MoSTe (R3m, no. 160), ε_biax = +3.6% in the (0001) plane / PET-OMat-S+D3(BJ) (machine-learned potential) / V/N 21.2 Å3/atom
CdSiCS (P3m1), -0.5% uniaxial strain along [0001] / PBEsol / mean transverse strain ε_trans 0.111 %
Ga2AsBi (P-4m2), on the lattice of Ga2AsSb / PBEsol / average nearest-neighbor distance 2.511 Å / mean Bi-site bond distance (CN = 4) 2.640 Å
Al2O3 (aluminum oxide) (R3m, no. 160), +1.5% biaxial strain parallel to (0001), zero out-of-plane strain / rigid-ion Morse (force field) / strain energy 7.648 meV/atom / average in-plane stress (tensile positive) 8.971 GPa
InAlB2N4 (Pm, no. 6) / PBE / electron effective mass m* 0.32 mₑ
InGe2SbS5, two-dimensional crystal / r²SCAN / hole effective mass mh* harmonically averaged over directions 0.677 mₑ
Ag2CoSn (Pm, no. 6) / SevenNet-0 (machine-learned potential) (remark: doubtful: it relaxed to a cell whose proportions differ from the given one's by over 8%) / B0 71 GPa
Hg2P3Cl (C2/c), +1.6% uniaxial strain along [100] / rSCAN / computed minimum direct energy gap 1.781 eV
wurtzite InN (P63mc) / PET-OMat-S+D3(BJ) (machine-learned potential) / V/N 15.8 Å3/atom [observed: volume = 15.39 Å³/atom (diffraction)]
WMo4 (I4/m, no. 87), ε_biax = +1.5% in the (100) plane / r²SCAN / DOS near EF (about ±0.2 eV) 0.529 states/eV per atom
Ta2O5 (P-1) / PET-MAD-S 1.6 (machine-learned potential) / V/N 13.8 Å3/atom [observed: Ta2O5 (Pmmm): volume = 12.73 Å³/atom (diffraction)]
LiBiZr2O6 (P4/mmm, no. 123) / SevenNet-0+D3(BJ) (machine-learned potential) (remark: without LO-TO splitting) / highest-frequency Γ mode without LO–TO splitting 770 1/cm
MgSnSiO5 (Amm2, no. 38), +2.4% [001] uniaxial strain / r2SCAN+SOC / electron effective mass m* 0.37 mₑ
sudovikovite (platinum diselenide) / rev-vdW-DF2 / B0 60 GPa
TiNbN2 (P-6m2, no. 187) / vdW-DF-C09 / DOS near EF (about ±0.2 eV) 0.616 states/eV per atom / average vF 2.428 10⁵ m/s
CaHfAs2 (R-3m), -1% biaxial strain in the (0001) plane / PBEsol / lattice parameter a 3.849 Å / c-axis length 20.34 Å / volumetric mass density 7.032 g/cm3 / average nearest-neighbor distance 2.748 Å / minimum distance from Ca to its nearest neighbors 2.897 Å / distance from Ca to its farthest first-shell neighbor 2.897 Å